Calculated properties

We ran band alignment (HSE06, as a correction to r2SCAN) on the TaMgCa₂O₅F(010) surface (space group No. 7) (against: SiC) (remark: a learned potential puts a cut that couldn't be used 0.12 J/m² lower) and found that its barrier for electrons from cubic SiC by HSE06 is 2.54 eV, its barrier for holes from cubic SiC by HSE06 is 1.53 eV and its limiting barrier from cubic SiC by HSE06 at the most stable face is 1.53 eV.
We ran r2SCAN meta-GGA on Ta₂CaO₄ (space group No. 187) and found that its magnetic moment is 0.00 μB per atom.
We ran r2SCAN meta-GGA on CrTaO4 (space group Pbcn) and found that its largest atomic moment is 2.34 μB, its magnetisation is 0.00 T and its lead of parallel spins over the best other order is -48 meV per magnetic atom.
When AlFeV₁₀ (space group No. 164) is calculated with r2SCAN meta-GGA, the density is 6.12 g/cm³, the energy above competing phases is 36 meV/atom, the cohesive energy is 4.67 eV/atom and the states at Fermi level is 0.80 per eV per atom.
We ran HSE06 with spin-orbit coupling where it matters, averaged at 300 K, over all directions on ordered Cd₀.₂₅Zn₀.₇₅Se₀.₂₅S₀.₇₅ (space group No. 8) (carriers: holes) and found that its mean hole mass in HSE06 is 0.73 mₑ.
We ran r2SCAN meta-GGA on Ca2MgSi2 (space group P4/mbm) and found that its bulk modulus is 52 GPa.
We ran HSE06 hybrid DFT on post-perovskite PtCaO₃ and found that its calculated least direct gap is 3.24 eV and its calculated band gap with spin-orbit coupling is 3.16 eV.
When the Mo₂TeI₂(100) surface (space group No. 63) is calculated with r2SCAN+rVV10, the surface energy is 0.12 J/m².
We ran GGA-PBEsol on Cd₃V₁₄C₇ (space group No. 164) and found that its magnetic moment is 0.00 μB per atom.
We ran r2SCANh on Ta₃AuY₁₂O₂₈ (space group No. 3) and found that its magnetic moment is 0.00 μB per atom.
When AcSBr (space group No. 62) is calculated with r2SCAN+rVV10, the calculated least direct gap is 3.30 eV.
When Hg6SiSe8 (space group P-42m) is calculated with HSE06 hybrid DFT, the calculated band gap is 0.66 eV.
We ran r2SCAN meta-GGA on Pb2V2O7 (space group C2/m) and found that its static permittivity that screens a point charge is 18.0.
When Co₄(HPO₂Cl)(H₂PO₂)₃Cl₄·4H₂O (space group No. 1) is calculated with r2SCAN+U+rVV10, the exfoliation energy is 11.2 meV/Å².
When SnCoHo (space group No. 62) is calculated with r2SCAN meta-GGA, the bulk modulus is 80 GPa.
We ran HSE06 hybrid DFT on Ni3V2O8 (space group Cmce) and found that its calculated band gap is 4.04 eV. Experimentally, Ni3V2O8 (Cmce) has a band gap of 2.29 eV (Kagome staircase, single crystal, 300 K, optical absorption).